19H-SiC by r²SCAN -> density 3.22 g cm⁻³, energy above the lowest-energy combination of other phases -299 meV atom⁻¹, E_coh 6.44 eV atom⁻¹ [measured: SiC (phase not stated): density 3.2 g/cm³ (fibre), cohesive energy 6.374 eV per atom]
delafossite CuSmO₂ by HSE (remark: 4f levels left out) -> theoretical energy band gap 3.8 eV
V₅Ti(010) slab (space group P1̄, #2) by GGA-PBEsol -> E_surf 2.6 J m⁻²
Sn₆Mn₆Zr (space group P6/mmm, #191) by r2SCAN+DMFT at 600 K with a fixed double counting -> magnetic-ion share of the DMFT DOS at the gap edge where that share is smaller (0 if gapless or if a wide band sets the gap) 0.00 %, DMFT average long-lived local moment per Mn atom 2.87 Bohr magnetons
Na₂SnB₂O₆ (space group R3̄, #148) by r²SCAN -> formation energy from the elements -2.3 eV atom⁻¹
fluorite NpO₂ by r²SCAN -> cell volume per atom 13 Å³/atom [measured: volume 13.37 Å³/atom (diffraction)]
sulvanite NbCu₃S₄ (space group P4̄3m, #215), temperature: 300, doping: 20 by r2SCAN's bands with HSE06's correction to the gap (with spin-orbit coupling) -> theoretical band gap with SOC (negative for band overlap) 2.57 eV
CoFe₃ (space group P4/mmm, #123) by r²SCAN -> cell volume per atom 11 Å³/atom
BiGa₈As₇(111) slab (space group F4̄3m, #216) by r²SCAN (remark: may be polar) -> E_surf 0.9 J m⁻²
alpha-Sn₂P₂O₇ by HSE -> theoretical minimum direct energy gap 4.54 eV
RbAuTe (space group P63/mmc) by the RPA on a second structure type (on r2SCAN's orbitals) -> RPA relative energy of the half-Heusler phase 375 meV atom⁻¹, unsigned energy difference vs. the MgAgAs-type half-Heusler structure (RPA) 375 meV atom⁻¹
Fe₃Ti₅ (space group Im3̄m, #229) by r²SCAN -> formation energy from the elements -0.1 eV atom⁻¹
PtCu₂Y₂Ba₃O₁₀ (space group C2/m, #12) by HSE -> total magnetic moment per atom 0.0 Bohr magnetons per atom
PrLiSb(111) slab (space group Pnma, #62) by r²SCAN -> workfunction 2.2 eV
Ag₃K₂RbSb₂ (space group R3̄m, #166) by AFQMC on cohesion (with the RPA's size correction) -> atomisation energy per atom calculated with AFQMC 2.486 eV atom⁻¹, correlation fraction of the cohesive energy (E_coh^corr/E_coh) 59 %
GaNd (space group Cmcm, #63), ISPIN = 1 by r²SCAN -> cell volume per atom 26 Å³/atom [measured: GaNd (Cmcm): volume 26.04 Å³/atom (diffraction)]
La₄Ge₂Bi (space group I4̄2d, #122) by r²SCAN -> theoretical energy band gap 0.0 eV
Al₅IrZr (space group P4/mmm, #123) by r²SCAN -> total magnetic moment per atom 0.0 Bohr magnetons per atom
ordered Cd₀.₇₅Zn₀.₂₅Te(001) slab (space group I4̄2m, #121) by r2SCAN+rVV10 -> E_surf 0.5 J m⁻²
ordered Zr₀.₅Ti₀.₅Si (space group Pmc2₁, #26) by r²SCAN -> density 4.97 g cm⁻³, energy above the lowest-energy combination of other phases 43 meV atom⁻¹, E_coh 5.77 eV atom⁻¹, DOS(E_F) 0.25 per eV per atom
Th₂FeN₃ (space group Immm, #71) by the RPA on the volume (on r2SCAN's orbitals) -> RPA equilibrium volume 14.58 Å³/atom
K₂SrS₂O₈ (space group R3̄m, #166) by r²SCAN -> formation energy from the elements -2.2 eV atom⁻¹
Co₄Zr₄Si₇(110) slab (space group I4/mmm, #139), ISPIN = 1 by r²SCAN -> E_surf 2.3 J m⁻²
ULaN₂ (space group R3̄m, #166) by r²SCAN -> maximum magnetic moment on an individual atom 1.25 Bohr magnetons, saturation magnetization 0.00 T, magnitude of the spin polarization at the Fermi level 0.00 %, lowest energy among non-FM spin configurations, referenced to FM -19 meV per magnetic atom